First-principles data

rev-vdW-DF2 run on orthorhombic AlB2P3 (Cmcm) finished: mean atomic volume = 18 Å³/atom
PW91+U run on kesterite Cu2ZnSnSe4 (I-4) finished: mean atomic volume = 24 Å³/atom; vs experimental value: Cu2ZnSnSe4 (I-42m): volume 22.93 Å³/atom (diffraction)
r2SCAN meta-GGA run on tetragonal MoNbC2 (P4/mmm) finished: mean atomic volume = 11 Å³/atom
DFT (PBE) run on tetragonal Bi2LaLi (P4/nmm), [110] axis strained uniaxially by -1.5% finished: mean atomic volume = 29 Å³/atom
CHGNet 0.3.0 (machine-learned potential) run on orthorhombic TiHfGe2Si2 (F222), (010) in-plane biaxial strain of -1.6% finished: mean atomic volume = 16 Å³/atom
BLYP run on orthorhombic TiSi2O6 (C222) finished: mean atomic volume = 16 Å³/atom
DFT (PBE) run on monoclinic Zr3CN2 (C2/m), [100] axis strained uniaxially by +1% finished: mean atomic volume = 12 Å³/atom
DFT-LDA run on monoclinic InSe (C2/m) finished: mean atomic volume = 25 Å³/atom
DFT (PBEsol) run on monoclinic In5P2AsN2 (Cm) finished: mean atomic volume = 21 Å³/atom
PBE+D3(BJ) run on Mo3ReS8 (P-6m2), at 6 GPa finished: mean atomic volume = 16 Å³/atom
rigid-ion Morse (force field) run on theta-Al2O3 (C2/m), (001) in-plane biaxial strain of -3% finished: mean atomic volume = 9 Å³/atom; vs experimental value: unstrained Al2O3 (C2/m): volume 9.37 Å³/atom (diffraction)
DFT (PBEsol) run on tetragonal AlYO3 (I4/mcm) finished: mean atomic volume = 10 Å³/atom; vs experimental value: AlYO3 (P63/mmc): volume 12.34 Å³/atom (diffraction)
SevenNet-0 (machine-learned potential) run on HgBe3S4 (Cm) finished: mean atomic volume = 17 Å³/atom
r2SCAN meta-GGA run on monoclinic In3Ag2 (C2/m), 2 GPa finished: mean atomic volume = 21 Å³/atom
DFT (PBEsol) run on rhombohedral ordered Hg0.8Zn0.2Se (R3m) finished: mean atomic volume = 28 Å³/atom
vdW-DF-C09 run on trigonal Sc2GeSb2S7 (P-3m1) finished: mean atomic volume = 22 Å³/atom
PET-MAD-S 1.6 (machine-learned potential) run on trigonal Sb3AlB2P6 (P31m) finished: mean atomic volume = 20 Å³/atom
DFT (PBEsol) run on L10 GaMn, (001) in-plane biaxial strain of +1.5% finished: mean atomic volume = 13 Å³/atom
revTPSS run on tetragonal AlFeSc2O6 (P4/mmm), 12 GPa finished: mean atomic volume = 9 Å³/atom
SevenNet-l3i5+D3(BJ) (machine-learned potential) run on Ga4TeSeS2 (P3m1) finished: mean atomic volume = 25 Å³/atom
PBE+D3 run on trigonal Al4Te2SeS (P3m1) finished: mean atomic volume = 27 Å³/atom
r²SCAN+rVV10 run on Ni2CuSn (F-43m) finished: mean atomic volume = 13 Å³/atom; vs experimental value: Ni2CuSn (Fm-3m): volume 13.05 Å³/atom (diffraction)
r2SCAN meta-GGA run on monoclinic CSi9 (Cm) finished: mean atomic volume = 18 Å³/atom
rigid-ion Morse (force field) run on GeSi2O6 (C222), +1% biaxial strain in the (100) plane finished: mean atomic volume = 15 Å³/atom
MACE-MPA-0 (machine-learned potential) run on Ga5AlAs5Sb (P3m1) finished: mean atomic volume = 25 Å³/atom
GFN1-xTB (tight binding) run on monoclinic WSSe (Pm) finished: mean atomic volume = 18 Å³/atom
DFT-LDA run on tetragonal B2AsSb (P-4m2) finished: mean atomic volume = 15 Å³/atom
PET-OMAD-S (machine-learned potential) run on zinc-blende CdS (F-43m), +1.5% uniaxial strain along [001] finished: mean atomic volume = 25 Å³/atom; vs experimental value: unstrained CdS (F-43m): volume 24.81 Å³/atom (diffraction)
DFT (PBEsol) run on hexagonal InLiO2 (P63/mmc) finished: mean atomic volume = 13 Å³/atom
DFT-LDA run on trigonal ZnCd2Se3 (P3m1) finished: mean atomic volume = 26 Å³/atom
DFT-LDA run on Si3C2Ge (P3m1) finished: mean atomic volume = 13 Å³/atom
optB88-vdW run on ideal β-cristobalite GeO2 (Fd-3m) finished: mean atomic volume = 21 Å³/atom; vs experimental value: GeO2 (P42/mnm): volume 9.23 Å³/atom (diffraction)